DFT results

GaAl2Sb2As (space group Imm2), (100) surface, 4.3 Å film by PBE => conduction band minimum below the vacuum level 3.67 eV
orthorhombic boron nitride (BN) (space group Fmm2, #42), ultrathin sheet, number of layers: 5 by LDA => conduction band minimum below the vacuum level 2.51 eV; vs experiment: BN (cubic, F-43m): electron affinity -0.3 eV
trigonal In2SeS (space group P3m1, #156), ultrathin sheet, number of layers: 3 by PBE+D3(BJ) (remark: doubtful) => conduction band minimum below the vacuum level 5.04 eV
tetragonal lithium gallium oxide (LiGaO2) (space group P41212, #92), (001) surface, t_film = 4.8 Å by PBEsol => conduction band minimum below the vacuum level 3.54 eV
monoclinic scandium aluminum indium nitride Sc4AlInN6 (010) surface (space group C2/m, #12), t_film = 14.0 Å by r2SCAN => conduction band minimum below the vacuum level 2.56 eV
hexagonal molybdenum ditelluride, ultrathin sheet, thickness 1 layer by HSE06@PBE => conduction band minimum below the vacuum level 3.32 eV; vs experiment: MoTe2 (P63/mmc): electron affinity 4.14 eV (film, 5.6 nm, UPS valence edge combined with the Tauc gap)
monoclinic Hf3ZrSSe7 (space group Cm, #8), ultrathin sheet, thickness 1 layer by HSE06@PBE => conduction band minimum below the vacuum level 4.71 eV
trigonal indium gallium antimonide In2GaSb3 (11-20) surface (space group P3m1, #156), t_film = 9.0 Å by AM05 => conduction band minimum below the vacuum level 3.66 eV
tetragonal MgAs2O6 (100) surface (space group P42/mnm, #136), t_film = 8.9 Å by HSE06@PBE => conduction band minimum below the vacuum level 6.15 eV
wurtzite indium(III) antimonide (11-20) surface, t_film = 9.2 Å by PBEsol => conduction band minimum below the vacuum level 3.79 eV; vs experiment: InSb (cubic, F-43m): electron affinity 4.59 eV
rhombohedral NaBiSSe (11-20) surface (space group R3m, #160), t_film = 8.3 Å by LAK => conduction band minimum below the vacuum level 2.99 eV
tetragonal BaLiTeF (100) surface (space group P4/nmm, #129), t_film = 4.5 Å by PBE => conduction band minimum below the vacuum level 2.60 eV
rhombohedral gallium indium oxide GaInO3 (0001) surface (space group R-3, #148), t_film = 18.8 Å by PBE+D4 => conduction band minimum below the vacuum level 4.41 eV
scandium iron chloride ScFeCl6, ultrathin sheet by r2SCAN => conduction band minimum below the vacuum level 6.45 eV
wurtzite gallium(III) phosphide (10-10) surface, t_film = 10.0 Å by PBE+D3(BJ) => conduction band minimum below the vacuum level 3.71 eV; vs experiment: GaP (cubic, F-43m): electron affinity 4 eV
monoclinic Ga3AlP3As (010) surface (space group Cm, #8), t_film = 5.9 Å by PBE => conduction band minimum below the vacuum level 4.91 eV